Simulation summary

RbYSiS4 (#4) / r²SCAN / atomic volume 26 Å³ per atom
melilite-type Ba2MgGe2O7 / HSE / atomic volume 16 Å³ per atom
ScGa2 (Imma) / r²SCAN / atomic volume 18 Å³ per atom; vs experiment: volume = 18.06 Å³/atom (diffraction)
Mg2Ti3O8 (#186) / r²SCAN / atomic volume 11 Å³ per atom
chalcopyrite lithium indium sulfide / r2SCAN+rVV10 / atomic volume 22 Å³ per atom; vs experiment: LiInS2 (Pna21): volume = 22.43 Å³/atom (diffraction)
Hf3AlC2 (R-3m) / r²SCAN / atomic volume 15 Å³ per atom
Co3Rh8Ge4 (P4/mmm) / r²SCAN / atomic volume 14 Å³ per atom
Al4SiC4 (#186) / r²SCAN / atomic volume 11 Å³ per atom; vs experiment: volume = 11.20 Å³/atom (298 K, diffraction)